Ge2SiC (P3m1), external pressure of 1.5 GPa by r2SCAN+rVV10 -> density of states within about 0.2 eV of the Fermi energy 0.371 states/eV per atom, Fermi-surface average of vF 6.977 10⁵ m/s
scandium aluminum nitride (Sc5Al3N8) (R-3m), external pressure of 12 GPa by DFT-r2SCAN -> directionally averaged hole effective mass (harmonic mean) 0.442 mₑ
HfVN2 (P-6m2) by DFT-HSE06 -> calculated bandgap energy 0.00 eV
bct Sn (I4/mmm) by DFT-PBE -> cell volume per atom 28.4 Å³ per atom; vs experiment: volume 29.51 Å³/atom (diffraction)
LaPbPI2 (P-6m2) by DFT-HSE06 -> calculated bandgap energy 0.51 eV
lithium chromium oxide (Li3Cr2O5) (Cm) by PBE+U -> total magnetic moment per atom 0.50 μB/atom
Ga3N2Sb (P3m1) by DFT-PBEsol -> enthalpy of formation -0.29 eV atom⁻¹
beta-Ag2Te (P21/c), shear strain of +3% between the [010] and [100] directions by DFT-r2SCAN (remark: doubtful) -> density of states within about 0.4 eV of the Fermi energy 0.040 states/eV per atom
HfNb7C2N6 (Pmm2), external pressure of 10 GPa by DFT-PBE -> cell volume per atom 10.7 Å³ per atom
GaVS2Se2 (P-4m2), (001) in-plane biaxial strain of -3% by PBE+D3(BJ) -> total magnetic moment per atom 0.16 μB/atom
Pb2NiN2 (I4/mmm) by DFT-r2SCAN -> density of states within about 0.2 eV of the Fermi energy 0.676 states/eV per atom
Na-Mg-Nd-Hg compound NaMgNdHg (F-43m), [001] axis strained uniaxially by -2% by DFT-PBEsol (remark: not the ground state) -> density of states within about 0.2 eV of the Fermi energy 2.362 states/eV per atom, Fermi-surface average of vF 1.209 10⁵ m/s, spin polarization around the Fermi energy 58.66 %, maximum atom-resolved spin moment 3.285 μ_B, energy difference ΔE with respect to the unstrained lattice 0.577 meV/atom, uniaxial normal stress (compression negative) -0.317 GPa
LaH2F (P6/mmm), [11-20] axis strained uniaxially by +0.8% by DFT (LDA) -> cell volume per atom 16.8 Å³ per atom
zirconium tantalum tungsten nitride (ZrTaWN3) (P3m1), external pressure of 20 GPa by rVV10 -> density of states within about 0.2 eV of the Fermi energy 0.416 states/eV per atom
L11 NiCu, external pressure of 1.5 GPa by r2SCAN+rVV10 (remark: doubtful) -> total magnetic moment per atom 0.12 μB/atom
magnesium cadmium zinc oxide (Mg2CdZnO4) (P4mm) by DFT-PBEsol (remark: doubtful) -> directionally averaged hole effective mass (harmonic mean) 0.677 mₑ